Simulation summary

[r2SCAN] magnesium cadmium zinc telluride (Mg3CdZn4Te8) in P3m1, #156: volume per atom = 31 Å³/atom
[HISS] Mn-Co-Al compound MnCo2Al3 in Cmmm, #65 (remark: not the ground state): volume per atom = 13 Å³/atom
[r2SCAN+D3(BJ)] Mo3S3Se2Te in P3m1, #156, uniaxial strain ε = +0.8% along [1-100]: volume per atom = 20 Å³/atom
[r2SCAN] cesium potassium platinum hydride (Cs3KPt2H4) in P-4m2, #115: volume per atom = 29 Å³/atom
[mBEEF] In4NSb3 in P3m1: volume per atom = 30 Å³/atom
[PET-OMat-S (machine-learned potential)] wurtz-kesterite Cu2ZnSiS4, uniaxial strain ε = -1% along [100]: volume per atom = 18 Å³/atom; vs experimental value: unstrained Cu2ZnSiS4 (Pmn21): volume 18.26 Å³/atom (296 K, diffraction)
[AM05] SrCa2PbTeSe3 in Pm, #6: volume per atom = 29 Å³/atom
[HSE06] GaIn3As2BiSb in Cm, #8: volume per atom = 31 Å³/atom
[HISS] CuAgHgGeSe3Te in P1, #1: volume per atom = 26 Å³/atom
[PET-OMat-S (machine-learned potential)] Rh-Ni-Cu compound RhNiCu6 in P4/mmm, #123: volume per atom = 12 Å³/atom
[AM05] Mg3ZnO4 in Cmmm, at 2 GPa: volume per atom = 9 Å³/atom
[PBEsol] Li7TaO6 in R3, +2.4% uniaxial strain along [0001]: volume per atom = 9 Å³/atom
[LDA] Ba2SrSO6 in Fm-3m, at 1.5 GPa: volume per atom = 13 Å³/atom
[LDA] barium tungsten sulfide (BaWS4) in I4_1/a, #88: volume per atom = 27 Å³/atom
[r2SCAN+SOC] TaNb4Mo in Cmmm: volume per atom = 18 Å³/atom
[GFN1-xTB (tight binding)] AlB3P4 in Cm, #8, biaxial ε_∥ = +0.8%, (010) plane: volume per atom = 14 Å³/atom